Simulation summary

Task: estimate the DFT (r2SCAN) result for Sc6Ga2N [Fm-3m, #225].
Answer: bulk modulus K 85 GPa

Q: What does DFT (r2SCAN) give for Li7MnTa8O24 [C2/m, #12]?
A: The mean atomic volume is 11.1 A^3/atom.

Task: estimate the the study of doping limits (r2SCAN+rVV10, against HSE06's band edges) result for Sr3SbAs2 [P-62m, #189].
Answer: n-type dopability limit below the conduction-band minimum (CBM) 0.10 eV, p-type Fermi-level pinning energy above the valence-band maximum -0.30 eV and doping limit (lesser of n-type and p-type) -0.30 eV

Q: What does HSEsol give for PbIn16Ge7Te32 [I-4, #82]?
A: The calculated min. direct gap is 0.97 eV, the mass density is 5.56 g/cm³ and the signed distance to the hull of all other phases (positive above) is 98 meV atom⁻¹.

Task: estimate the DFT (r2SCAN) result for Fe2Sn13 [P-1, #2].
Answer: mass density 6.86 g/cm³, signed distance to the hull of all other phases (positive above) 204 meV atom⁻¹, atomisation energy per atom 3.24 eV per atom and DOS at the Fermi level 0.44 per eV per atom

Q: What does DFT-PBEsol give for the (411) Sr3Au4Al4 surface [I-43m, #217]?
A: The surface formation energy is 0.99 J/m².

Q: What does hybrid DFT (HSE06) give for BaGe4O9 [P321]?
A: The calculated E_gap is 5.20 eV.

Task: estimate the DFT (r2SCAN) result for a neutral Zr vacancy in ZrCoGa [Imma].
Answer: change in total supercell magnetisation on introducing a vacancy 0.44 Bohr magnetons

Q: What does DFT (r2SCAN) give for Ba2AgZn3 [Fmmm, #69]?
A: The mean atomic volume is 28.6 A^3/atom.

Task: estimate the DFT (r2SCAN) result for MnCo4Ge6 [I-42m, #121].
Answer: spin polarization of the current (negative for minority spin) 4 %, smallest principal value of the plasma frequency tensor 2.04 eV, largest principal value of the plasma frequency tensor 3.11 eV, product of bulk resistivity and electron mean free path 26.2 10⁻¹⁶ Ω m², minimum ρλ over the transport axes 21.8 10⁻¹⁶ Ω m² and (ρλ)_max (worst axis) 43.9 10⁻¹⁶ Ω m²

Task: estimate the hybrid DFT (HSE06) result for βII-Li2MnSiO4.
Answer: calculated min. direct gap 4.91 eV

Task: estimate the DFT (r2SCAN) result for CaPd5As2 [Immm, #71].
Answer: net spin moment 0.00 Bohr magnetons per atom

Q: What does DFT (r2SCAN) give for a neutral vacant Nb site (Va_Nb) in Hg2Nb2O7 pyrochlore?
A: The change in total supercell magnetisation on introducing a vacancy is 1 Bohr magnetons.

Task: estimate the r2SCAN+rVV10 result for Rb2Sn3O7 [Pnma].
Answer: bulk modulus K 99 GPa

Q: What does DFT (r2SCAN) give for Zr3Al3C5 [P6_3/mmc, #194]?
A: The E_form is -0.69 eV per atom.

Q: What does DFT (r2SCAN) give for TiHCl [R-3m, #166]?
A: The calculated E_gap is 0.18 eV.

Task: estimate the r2SCAN+U result for Li4Ni3Fe3W2O16 [Cm].
Answer: shear modulus 67 GPa and elastic modulus (E) 172 GPa

Task: estimate the HSE06+D3 result for GaAl2N3 [Cm].
Answer: calculated min. direct gap 4.91 eV, bandgap calculated with spin–orbit coupling (SOC) 4.90 eV, mass density 4.38 g/cm³ and signed distance to the hull of all other phases (positive above) 7 meV atom⁻¹
Experimentally, GaAl2N3 (alloy, P63mc) has a band gap of 4.87 eV (film, optical transmittance and reflectance).

Q: What does a hydrogen-like model (on r2SCAN's band mass) give for a vacant Se site (Va_Se) in PtSnSe [P2_13, #198] (remark: a hydrogen-like estimate)?
A: The HSE06 energy separation between the deepest selenium vacancy level and the nearer band edge is 0.09 eV and the depth of the defect donor level from the conduction band edge (HSE06 hybrid functional) is 0.02 eV.

Q: What does DFT (r2SCAN) give for the (101) Pt2Si surface [I4/mmm, #139]?
A: The work function φ is 4.96 eV.
Experimentally, Pt2Si (I4/mmm) has a work function of 5.17 eV (photoemission in ultrahigh vacuum).

Task: estimate the DFT (r2SCAN) result for a neutral vacant Ga site (Va_Ga) in Zr2TiGaC2 [P6_3/mmc, #194].
Answer: change in total supercell magnetisation on introducing a vacancy 0.00 Bohr magnetons

Q: What does DFT (r2SCAN) give for NbMo2Tc [Pmmm, #47] (no spin)?
A: The mass density is 10.05 g/cm³, the atomisation energy per atom is 6.13 eV per atom and the DOS at the Fermi level is 0.405 per eV per atom.

Q: What does r2SCAN, with the LDA for the positron, unrelaxed give for SrTiN2 [P4/nmm, #129] (vacancy: N1)?
A: The positron lifetime with N1 missing is 167 ps.

Q: What does r2SCAN+rVV10 give for NH3BH3 [Cmc21]?
A: The bulk modulus K is 13 GPa.